First-principles data

## chalcopyrite CdGeAs$_{2}$ [I$\bar{4}$2d, #122], Y atom occupying a Cd lattice site, 1 out of 10
r²SCAN results
lattice constant a: 6.032 Å
lattice constant c: 11.31 Å
mean distance from the doped site to its 4 nearest neighbours: 2.786 Å
change in volume per atom: 1.791 %

## CaLa$_{9}$Y$_{2}$ [P4/mmm, #123], neutral antisite Ca on the La sublattice (site 1 of 4), 24-atom cell, chemical potentials of the pure elements
WC results
remark: doubtful: it includes the strain energy of another functional's geometry
formation energy: -0.1 eV

## PtSi, (101) slab, ≈8 Å thick, Pt → Co substitution at the outermost Pt sites
PBEsol results
mean distance to the nearest neighbour: 2.285 Å
height between the outermost atoms: 6.945 Å
distance from a replaced site to the nearest atom of the rest of the film: 2.166 Å

## Ti8V3CrIr4 [Pm-3m]
SOGGA11 results
remark: doubtful: it includes the strain energy of another functional's geometry
energy of mixing from Ti2CrIr and Ti2VIr in the Fm-3m structure: 0.912 meV/atom

## Ta$_{2}$ZnCl$_{6}$ [C2/m, #12]
HSE06+D3(BJ) results
remark: doubtful: the average over energy may be far from the value at the Fermi level itself, and can even change the other way
density of states within about 0.4 eV of the Fermi level: 0.141 states/eV per atom

## La$_{3}$RhAg$_{2}$In$_{3}$ [P31m, #157], neutral missing La atom, 27-atom cell, chemical potentials of the pure elements
HSE06 results
remark: doubtful: it includes the strain energy of another functional's geometry
formation energy: 2.8 eV

## FePdAl$_{2}$ [P4/mmm, #123], (110) facet, slab thickness = 8.3 Å
BEEF-vdW results
magnetic moment: 0.2 μB per atom

## TeI4 [P-1]
rVV10 results
lattice constant a: 7.107 Å
lattice constant b: 7.260 Å
lattice constant c: 8.496 Å

## Cu$_{2}$HgGeS$_{4}$ [Fmm2, #42]
PBEsol results
volume: 19 Å³ per atom
lab value: Cu2HgGeS4 (I-42m): volume 19.84 Å³/atom (diffraction)

## Ni$_{3}$Au$_{2}$In$_{2}$ [R$\bar{3}$m, #166], (0001) facet, slab thickness = 20.0 Å
r²SCAN results
surface energy: 1.2 J/m²

## ZrTiAs2 [P-3m1], (11-20) surface, 5.5 Å film
HSE06 results
theoretical band gap: 0.0 eV

## KFeAs [P4/nmm], (100) surface, 9.6 Å film
PBEsol results
work function: 2.4 eV

## Au6Si [R-3]
HSEsol results
theoretical band gap: 0.0 eV

## Rb3K2CuAs2 [R-3m]
HISS results
elastic constant C44: 4.63 GPa
highest zone-centre vibration of the computed cell: 259.1 cm⁻¹
Poisson's ratio (Hill average): 0.296
longitudinal speed of sound in a polycrystal: 2.955 km/s
transverse speed of sound in a polycrystal: 1.591 km/s
elastic Debye temperature: 164.8 K

## WSi [P4/nmm, #129], (101) facet, slab thickness = 11.0 Å
r²SCAN results
density of states within about 0.2 eV of the Fermi level: 0.305 states/eV per atom

## La$_{3}$Rh$_{2}$In$_{2}$Ga [Amm2, #38]
r²SCAN results
remark: doubtful: the reference from which the result counts may be unsound
energy of mixing from La3Rh2In3 and La3Rh2Ga3 in the P-62m structure: 3.358 meV/atom

## In$_{4}$PAsSb$_{2}$ [Amm2, #38], Te atom occupying an As lattice site, 1 out of 4
r2SCAN+SOC results
remark: doubtful
substitution energy: 0.3 eV

## CsAuSe3 [C2/c], (001) surface, 3.5 Å film
BLYP results
ionization energy: 4.3 eV

## Ni3Te2Se4 [C2/m], (110) surface, 14.4 Å film
PBEsol results
theoretical band gap: 0.0 eV

## Ca$_{2}$SnTe$_{3}$ [P$\bar{3}$m1, #164]
HISS results
theoretical band gap: 2.0 eV

## La$_{4}$YAl$_{3}$O$_{12}$ [P$\bar{1}$, #2]
HSE06 results
theoretical band gap: 5.9 eV

## In$_{3}$Al$_{2}$PAs$_{4}$ [Imm2, #44], (100) facet, slab thickness = 8.3 Å
LDA results
theoretical band gap: 1.1 eV

## FeN2 [Pnnm], (010) surface, 4.6 Å film
r2SCAN+SOC results
magnetic moment: 0.5 μB per atom

## TaNbCo4 [P-6m2], neutral Co-on-Nb antisite, 36-atom cell
r²SCAN results
mean outward shift of the defect site's first shell of neighbours: -0.047 Å
largest shift of a host atom: 0.155 Å

## CoNiCu$_{3}$ [R3m, #160], (11$\bar{2}$0) facet, slab thickness = 6.2 Å
MACE-MPA-0 (machine-learned potential) results
surface energy: 1.9 J/m²

## Cu2SiS3 [Fdd2], O substituting for S (site 3 of 3), 1 in 12
r²SCAN results
substitution energy: -2.1 eV

## YHfPt$_{4}$Ga$_{2}$ [P$\bar{6}$m2, #187], (11$\bar{2}$0) facet, slab thickness = 4.3 Å
r²SCAN results
work function: 4.2 eV

## YLuTa2O8 [I-4]
r²SCAN results
onset of strong absorption (10 per μm): 5.283 eV
reflectance at 589 nm: 13.68 %
refractive index at 589 nm: 2.174
extinction coefficient at 589 nm: 0.000
refractive index at 193 nm: 2.411
extinction coefficient at 193 nm: 0.873

## Ni$_{5}$AsTe$_{2}$ [I4/mmm, #139], two-dimensional structure, 3L
HSE06+D3(BJ) results
density of states within about 0.2 eV of the Fermi level: 0.393 states/eV per atom

## Rh6Zn5B [Immm], (010) surface, 8.9 Å film
PBEsol results
density of states within about 0.2 eV of the Fermi level: 0.611 states/eV per atom

## Ti2Ru [Cmcm], neutral Ti-on-Ru antisite, 36-atom cell, Ti-rich
PET-MAD-S 1.6 (machine-learned potential) results
formation energy: 0.3 eV

## Y$_{5}$Si$_{3}$ [I4/mcm, #140], neutral N interstitial, 32-atom supercell
r²SCAN results
density of states within about 0.4 eV of the Fermi level: 0.892 states/eV per atom